Q: What does r2SCAN+D3(BJ)-ATM give for GaIn4P4As (#119) (at 1 GPa)?
A: The theoretical band gap is 1.02 eV.

Q: What does HSEsol give for zincblende SiGe (#216)?
A: The theoretical band gap is 1.05 eV.
When Si0.5Ge0.5 (alloy, amorphous) is measured, the optical gap is 1.43 eV (film, hydrogenated a-Si,Ge:H, about 50 at.% Ge, magnetron sputtered, Tauc plot).

Q: What does rev-vdW-DF2 give for Hf2Ta3Pt intermetallic (#166)?
A: The theoretical band gap is 0.00 eV.

Task: estimate the HSE06 result for Ag4Sc intermetallic (#87).
Answer: theoretical band gap 0.00 eV

Q: What does PBEsol+U give for magnesium zinc oxide (MgZn2O3) (#25)?
A: The theoretical band gap is 2.04 eV.
Experiment gives MgZn2O3 (alloy, P63mc) a band gap of 3.99 eV (film, optical transmission).

Q: What does GW (G₀W₀@HSE06) give for chalcopyrite zinc germanium diarsenide (#122) (-3% uniaxial strain along [100])?
A: The theoretical band gap is 1.26 eV.
In the lab, unstrained ZnGeAs2 (chalcopyrite, I-42d) shows a band gap of 1.15 eV (300 K).

Task: estimate the PBEsol result for AgAlSeS (#156).
Answer: theoretical band gap 0.95 eV

Q: What does HSE06 give for AlBP2 (#160) (at 6 GPa)?
A: The theoretical band gap is 1.06 eV.

Q: What does HISS give for gallium aluminum antimonide (Ga3AlSb4) (#6)?
A: The theoretical band gap is 1.07 eV.

Task: estimate the HISS result for Nb2RuAl3 intermetallic (#166).
Answer: theoretical band gap 0.00 eV

Task: estimate the r²SCAN result for In2Ag2SSe3 (#5).
Answer: theoretical band gap 0.52 eV

Q: What does HSE06 give for Cu2B2S3Se (#5) (+2% biaxial strain in the (001) plane)?
A: The theoretical band gap is 2.66 eV.

Task: estimate the HSE06 result for indium aluminum antimonide (In5Al2Sb7) (#160).
Answer: theoretical band gap 0.71 eV

Task: estimate the OFR2 result for PbSnGe3Si3 (#6) (-2% biaxial strain in the (001) plane).
Answer: theoretical band gap 0.00 eV

Q: What does vdW-DF-cx give for CoAgNi4Ga2 intermetallic (#139)?
A: The theoretical band gap is 0.00 eV.

Q: What does optB88-vdW give for LuBS3 (C2/m)?
A: The theoretical band gap is 1.45 eV.